Calculated properties

| formula | symmetry | system | theory | remark | result | measured |
|---|---|---|---|---|---|---|
| HfTa₂C | Cmmm, No. 65 | - | GGA-PBEsol | - | volume 15.7 A^3/atom | - |
| BaSrCa₂P₂O | I4mm, No. 107 | - | mBJ | - | hole eff. mass (directional harmonic avg.) 0.468 m0 | - |
| RbYIn₂I₆ | R3, No. 146 | - | r2SCAN+rVV10 | doubtful | conduction-band effective mass 1.75 m0 | - |
| Ga₄BAs₄Sb | R3m, No. 160 | with the lattice vectors of Ga₄BP₄Sb | GGA-PBEsol | - | D(E) averaged from about 0.2 eV below to about 0.2 eV above EF 0.101 states/eV per atom | - |
| TiNbV2N4 | P4/mmm | - | GFN1-xTB (tight binding) | - | volume 8.0 A^3/atom | - |
| Ba₂SiTeSe₃ | P2₁/m, No. 11 | - | HSE12 | - | theoretical band gap 3.00 eV | - |
| PbMg3SeTe3 | Pmm2 | - | Hartree-Fock | - | theoretical band gap 6.42 eV | - |
| MgCd₂Zn₃S₆ | P3m1, No. 156 | P3m1 atomic arrangement with 7% mixed pairs | GGA-PBEsol | - | E_form -0.82 eV atom⁻¹ | - |
| TaRu | P4/mmm | at 12 GPa | BLYP | - | volume 15.9 A^3/atom | TaRu (P4/mmm) at ambient pressure: volume 15.79 Å³/atom (diffraction) |
| Zr₄TiC₄ | I4/m, No. 87 | - | GGA-PBEsol | - | D(E) averaged from about 0.2 eV below to about 0.2 eV above EF 0.297 states/eV per atom | - |
| MgMnMo₂O₈ | P2, No. 3 | (010) in-plane biaxial strain of +0.5% | PBEsol+DMFT | - | maximum long-time d-shell magnetic moment in the paramagnetic phase 4.775 μB; largest instantaneous d-shell moment m_inst 4.800 μB | - |
| Sr₂ZrRuO₆ | Fm3̄m, No. 225 | - | r²SCAN | - | net spin moment 0.20 Bohr magnetons per atom | - |
| InGa₂TeSe₂ | - | two-dimensional crystal, uniaxial ΔL/L0 = +3% along the in-plane direction orthogonal to a shortest lattice vector | r²SCAN | - | hole eff. mass (directional harmonic avg.) 0.256 m0; ΔE vs. the undeformed cell 5.310 meV atom⁻¹; uniaxial stress (tension positive) 1.718 N/m | - |
| Y₃CoAl₃Si₂ | P6̄2m, No. 189 | under +1.5% shear between [0001] and [11̄00] | r²SCAN | - | D(E) averaged from about 0.2 eV below to about 0.2 eV above EF 0.265 states/eV per atom; ΔE vs. the undeformed cell 1.395 meV atom⁻¹; σ_shear 1.588 GPa | - |
| C₁₀H₁₆N₂O₃Te₄ | C2/c, No. 15 | - | r2SCAN+rVV10 | - | E_form -0.06 eV atom⁻¹ | - |
| AlGaTe2 | Cm | - | SevenNet-l3i5+D3(BJ) (machine-learned potential) | - | G_VRH 10.98 GPa; Young's modulus (Voigt–Reuss–Hill average) 28.96 GPa; Hill-averaged Poisson ratio 0.319 | - |